crystal	symmetry	theory	remark	mean atomic volume [Å^3/atom]	expt.
FeB-type YPt	-	PBEsol	-	21	-
ordered Sb2S1.5Te1.5	Cm	MACE-MPA-0+D3(BJ) (machine-learned potential)	-	28	-
Cs2IrCl6	Fm-3m	PET-OMat-S (machine-learned potential)	-	32	-
InGaAl4P4As2	C2	PBEsol	-	22	-
TiNiSi	P4/nmm	MACE-MPA-0 (machine-learned potential)	-	13	TiNiSi (Pnma): volume 13.19 Å³/atom (diffraction)
ordered Hf2ZrAl0.5Ga0.5	Pmm2	r2SCAN	-	21	-
Ge1 Mo1 Si1	I4mm	PBE	-	14	-
Sb2 Se1 Te2	Cm	PET-MAD-S 1.6+D3(BJ) (machine-learned potential)	-	31	Sb2 Se1 Te2 (R-3m): volume 30.32 Å³/atom (302 K, diffraction)
gallium nitride (GaN)	C2/m	PBEsol	doubtful: it relaxed to a cell whose proportions differ from the given one's by over 8%	12	GaN (P63mc): volume 11.52 Å³/atom (diffraction)
defect chalcopyrite cadmium indium selenide	-	r2SCAN	-	29	-
ordered Sn0.5Si0.5C	P3m1	PBE	-	13	-
Ta2NbSi6	C222	SevenNet-0 (machine-learned potential)	-	15	-
Ag4 Au1 Cu7 Sn4	P-43m	PBEsol	-	16	-
ZrSeTe	P3m1	PBE+D3(BJ)	-	26	-
RuCuAl4	P4/mmm	PBEsol	-	16	-
ordered Zr0.5Ti0.5N	C2/m	PBE	-	11	-
MoSi2-type Zr2Pd	-	MACE-MPA-0 (machine-learned potential)	-	20	volume 19.87 Å³/atom (diffraction)
Ge2SSe	Pmc21	rev-vdW-DF2	-	22	-
ordered Y2Se0.5S0.5Te2	Imm2	LDA	-	33	-
ordered Zr0.5Ti0.5O2	Pmma	r²SCAN+D3(BJ)	-	13	-
Ir1 Ni1 Si2	Pmn21	PBE	-	14	-
hafnium tetrachloride (HfCl4)	P2/c	PBE+D3(BJ)	-	27	volume 27.35 Å³/atom (diffraction)
Ba2 Hf1 O4	I4/mmm	PBE	-	17	-
barium disilicide (BaSi2)	P6/mmm	PET-OMAD-S (machine-learned potential)	-	24	volume 26.87 Å³/atom (diffraction)
ordered Hf0.5Ti0.5Ge	Amm2	PET-MAD-S 1.6 (machine-learned potential)	-	17	-
Pt1 S4 Sn1	C2/m	rev-vdW-DF2	-	21	-
ordered ZnCl1.5Br0.5	P3m1	PET-MAD-S 1.6+D3(BJ) (machine-learned potential)	-	22	-
Al1 Ni6 Si1	P4/mmm	PET-OMat-S (machine-learned potential)	-	11	-
Al1 Ga1 O4 Pb1	Cc	PBEsol	-	15	-
wilkmanite (Ni3Se4)	C2/m	r2SCAN	-	17	volume 16.79 Å³/atom (diffraction)
Fe1 Ni1	R-3m	PET-OMat-S (machine-learned potential)	-	11	Fe1 Ni1 (P4/mmm): volume 11.49 Å³/atom (diffraction)
N2 Nb1 Ti1	P3m1	PBE	-	13	-